DFT results

[r2SCAN+rVV10] Tl3BaInI6 (Cmc21): theoretical density = 5.79 g/cm^3, energy relative to competing phases = 37 meV per atom, cohesive energy of the solid = 2.90 eV atom⁻¹
[r2SCAN+rVV10] Bi2 Li3 Pt2 (P-4m2): calculated band gap = 0.00 eV
[r²SCAN] Mo1 O4 Sn1 (I4_1/a): ΔEf = -1.84 eV atom⁻¹
[r²SCAN] Ca3 Lu2 Ni2 (Cmmm): theoretical density = 4.95 g/cm^3, cohesive energy of the solid = 3.67 eV atom⁻¹, Fermi-level density of states = 0.716 per eV per atom
[r²SCAN] Hg3 Ir1 Tm4 (Cmmm): volume per atom = 22.8 Å3/atom
[r²SCAN] Ti2TaAu (P4/mmm): energy relative to competing phases = 58 meV per atom, Fermi-level density of states = 0.94 per eV per atom
[r2SCAN+rVV10] Cu1 K1 P1 (P6_3/mmc): volume per atom = 22.2 Å3/atom
[r2SCAN+U] rutile nickel fluoride (P4_2/mnm): volume per atom = 11.1 Å3/atom [observed: volume = 11.11 Å³/atom (diffraction)]
[r2SCAN's bands fitted to HSE06's (with spin-orbit coupling)] calcium oxide (CaO) (P6_3/mmc), temperature: 300, bands: hse06, carriers: holes, doping: 19: HSE06+SOC band gap of the bands used = 5.17 eV
[r2SCAN+rVV10] Cd1 Ga1 In1 Te4 (I-4): maximum eigenvalue of the hole effective-mass tensor = 0.58 m_0, energy separation to the next band at the valence band maximum = 0.00 eV, minimum interband spacing to the next-higher band over near-edge electron states = 1.18 eV, smallest separation ΔE_min to the next band for near-edge hole states = 0.00 eV, energy of the lowest opposite-spin conduction state above the conduction band minimum = 0.00 eV, depth of the highest opposite-spin valence state below the valence band maximum = 0.00 eV
[r²SCAN] Ca1 H2 Pd7 (Fm-3m): magnetization M = 0.00 μB per atom
[r2SCAN+rVV10] In1 Pd2 Pr1 (P6_3/mmc) (remark: 4f moments left out): magnetization M = 0.00 μB per atom